Simulation summary

cubic CuPdMgGe [F-43m, No. 216] by MACE-MPA-0 (machine-learned potential) => cell volume per atom 15 Å³/atom
tetragonal CuIrNb2 [P4/mmm, No. 123] by SevenNet-0 (machine-learned potential) (remark: doubtful: it relaxed to a cell whose proportions differ from the given one's by over 8%; without LO-TO splitting) => highest-frequency Γ mode without LO–TO splitting 207 cm⁻¹
delafossite AlAgO2 [R-3m, No. 166], at 3 GPa by r2SCAN (remark: doubtful: the k-mesh, or the interpolation on it, may be too coarse) => c-axis coefficient of thermal expansion (CTE) at 300 K 2.896 ppm/°C
CsRb2At3 [P-3m1] by r2SCAN => lowest zone-center optical phonon frequency (negative if imaginary) 29.93 cm⁻¹, mean electronic dielectric constant ε_∞ 2.891, isotropically averaged refractive index n(λ → ∞) 1.700, signed birefringence (n_ε − n_ω) 0.003
tetragonal CaCl2 [P4_2/mnm, No. 136] by r2SCAN+D3(BJ) (remark: doubtful: it includes the strain energy of another functional's geometry) => energy relative to the Pnnm phase 2.60 meV atom⁻¹
trigonal ZrCu2P2 [P-3m1, No. 164], +1.5% uniaxial strain along [0001] by r2SCAN => cell volume per atom 16 Å³/atom
Y3Ir2Au [P4/mmm] by HSE06 => cell volume per atom 21 Å³/atom
tetragonal Al6P5As [P-4m2, No. 115] by PET-MAD-S 1.6 (machine-learned potential) => single-crystal elastic constant C44 60.52 GPa, Poisson's ratio ν_H in the Hill approximation 0.250, empirically estimated Vickers hardness 6.994 GPa, longitudinal wave velocity of the polycrystalline aggregate 7.324 km s⁻¹, transverse elastic wave velocity in the polycrystal 4.227 km s⁻¹, Debye temperature from elastic constants 507.1 K
L12 Pd3Ti, -2% biaxial strain in the (001) plane by WC => cell volume per atom 14 Å³/atom [measured: unstrained Pd3Ti (Pm-3m): volume = 13.94 Å³/atom (diffraction)]
hexagonal Ru2Nb [P-6m2, No. 187] by HSE06 => cell volume per atom 15 Å³/atom
hexagonal PtSrP [P-6m2, No. 187] by mBEEF => cell volume per atom 22 Å³/atom
Zr2CN [I41/amd] by r2SCAN => computed energy band gap 0.0 eV
Cs2Na2HfTe4 [C222] by PBEsol => cell volume per atom 42 Å³/atom
monoclinic NbTa2CN2 [Cm, No. 8] by PET-MAD-S 1.6 (machine-learned potential) (remark: without LO-TO splitting) => highest-frequency Γ mode without LO–TO splitting 655 cm⁻¹
orthorhombic Au2Ca [Imma, No. 74] by LDA => computed energy band gap 0.0 eV
Ti2Co [I4/mmm], at 8 GPa by r2SCAN => length of lattice vector a 2.954 Å, lattice parameter c 9.426 Å, theoretical density 6.246 g/cm^3, average nearest-neighbour interatomic distance 2.551 Å, minimum distance from Co to its nearest neighbors 2.551 Å, d_max from Co to its first coordination shell 2.551 Å